formula, space group, system, method, remark, result, lab value
3R-TaS₂, -, "two-dimensional crystal, 4 layers thick", PBE+D3(BJ), -, electron work function 5.95 eV, TaS2 (P63/mmc): work function 5.6 eV
YIn₃O₆, Pm, -, DFT (PBEsol), doubtful: the cell and its end members may not have kept one structure, enthalpy of mixing ΔH_mix from the P21/m end members Y₂O₃ and In₂O₃ 2.290 meV atom⁻¹, -
NbNiSi, F4̄3m, "(110) slab, 4.0 Å thick layer", WC, doubtful: it includes the strain energy of another functional's geometry, E_surf 2.32 J/m^2, -
Ga₅P₂NAs₂, Pm, -, DFT (PBE), -, mean separation ⟨d⟩ between phosphorus and its 4 closest neighbors 2.392 Å; mean separation ⟨d⟩ between nitrogen and its 4 closest neighbors 2.132 Å, -
NbS2, -, "neutral S-on-Nb antisite in a sheet, 36-atom cell", DFT (LDA), -, electron work function 6.24 eV, -
Sc₂AlN₃, Immm, -, DFT (PBEsol), -, volume 10.3 Å³ per atom, -
ordered Hg₀.₇₅Zn₀.₂₅Te, P4̄3m, "bismuth-for-tellurium substitution, sublattice concentration 1/16", DFT (LDA), doubtful: it includes the strain energy of another functional's geometry, energy of substitution 1.27 eV, -
Ti2PtAu, P4/mmm, "(110) surface, 4.0 Å film", DFT (PBEsol), -, mean nearest-neighbour distance 2.626 Å; geometric slab thickness excluding atomic radii 1.967 Å; smallest interatomic separation 2.594 Å, -
Mo₃SeS₅, -, two-dimensional crystal, PET-OMAD-S (machine-learned potential), doubtful: the cell and its end members may not have kept one structure, ΔE_mix vs. isostructural 2D MoSe₂ and 2D MoS₂ -1.445 meV atom⁻¹, -
CuAl₆, C2/m, -, DFT (PBE), -, volume 15.7 Å³ per atom, -
ordered Mg₀.₂Zn₀.₈S₀.₈Se₀.₂, R3m, -, PBEsol+D3, doubtful: it includes the strain energy of another functional's geometry, enthalpy of formation -0.89 eV atom⁻¹, -
monoclinic HfO₂, -, "(001) slab, 7.9 Å thick layer", DFT (PBE), -, IP 7.14 eV, -
Cd₂Zn₄S₅Se, P3m1, "copper-for-cadmium substitution (next to 1 S and 3 Se), sublattice concentration 1/6", DFT (PBEsol), -, energy of substitution 0.60 eV, -
rock-salt LaSe, Fm-3m, "(110) surface, 4.3 Å film", r2SCAN+D3(BJ), -, electron work function 2.46 eV, -
ferroelectric orthorhombic ZrO₂, -, -, rigid-ion Morse (force field), -, volume 11.4 Å³ per atom, volume 11.28 Å³/atom (diffraction)
C54 TiGe₂, Fddd, "(100) slab, 6.3 Å thick layer", DFT (PBE), -, electron work function 4.00 eV, -
TaMo, Cmmm, "(100) slab, 9.6 Å thick layer", DFT (PBEsol), -, E_surf 3.56 J/m^2, -
MgZn₅O₆, C2, -, DFT (PBEsol), without LO-TO splitting, highest optical phonon frequency at Γ 550 cm⁻¹, -
Ta₃W₃Al₂, R32, -, DFT (PBEsol), -, a 7.154 Å; c lattice constant 8.724 Å, -
MgCd₂Se₂S, P2₁, -, DFT (r2SCAN), -, conduction-band effective mass 0.17 m0, -
ordered Sc₀.₂₅Ga₀.₂₅Al₀.₅N, Pm, "neutral vacancy on the aluminum sublattice (site 2 of 2), 32 atoms per supercell", DFT (PBEsol), -, total spin moment per cell 3 μB; largest on-site spin moment 0.514 μB, -
Sc₃In₂AlN₆, C2/m, "(100) slab, 9.5 Å thick layer", DFT (PBEsol), -, mean nearest-neighbour distance 2.129 Å; geometric slab thickness excluding atomic radii 7.830 Å; smallest interatomic separation 2.009 Å, -
Ti₃NbCN₃, R3m, "(112̄0) slab, 7.6 Å thick layer", revPBE, -, electron work function 2.89 eV, -
BN, P-6m2, "sheet, 4 layers", hybrid DFT (HSE06), -, theoretical Eg 5.70 eV, "BN (P-6m2): optical gap 5.83 eV (film, 1 layer, UV-vis absorption)"
Sn3S2Se4, P3m1, "Bi substituting for Se (site 3 of 4), 25% Bi", PBE+D3(BJ), -, a 3.763 Å; c lattice constant 18.46 Å; mean distance between the dopant and its 3 nearest neighbours 3.034 Å; volume change per atom 2.924 %, -
Bi, -, "(11-20) film, about 14 Å thick", DFT (PBE), -, a 4.827 Å; lattice parameter b 7.936 Å; mean nearest-neighbour distance 3.061 Å; thickness t measured between outermost atomic centres 11.30 Å, -
WGeSi, Cmcm, "(010) slab, 8.1 Å thick layer", DFT (r2SCAN), doubtful: it includes the strain energy of another functional's geometry, E_surf 1.97 J/m^2, -
NaInS₂, R3̄m, "(112̄0) slab, 3.8 Å thick layer", DFT (PBE), doubtful: it includes the strain energy of another functional's geometry, E_surf 0.28 J/m^2, -
CaHF, F4̄3m, "(110) slab, 11.5 Å thick layer", DFT (PBEsol), -, geometric slab thickness excluding atomic radii 9.708 Å; smallest interatomic separation 2.219 Å, -
ordered AgGaS₁.₅Te₀.₂₅Se₀.₂₅, P1, -, PET-OMat-S (machine-learned potential), -, enthalpy of formation -0.46 eV atom⁻¹, -
2H-WS₂, -, "neutral vacancy on the sulfur sublattice, 24 atoms per supercell", GFN1-xTB (tight binding), doubtful: it relaxed to a cell whose proportions differ from the given one's by over 8%, theoretical maximum gap around the Fermi energy 0.268 eV; theoretical electronic gap between occupied and empty levels 0.268 eV, "WS2 (layered van der Waals crystal, P63/mmc): band gap 1.4 eV (300 K, ionic liquid-gated ambipolar transistor transfer curves)"
FeB-type TiSi, -, "(100) slab, 16.3 Å thick layer", DFT (PBE), -, electron work function 2.94 eV, -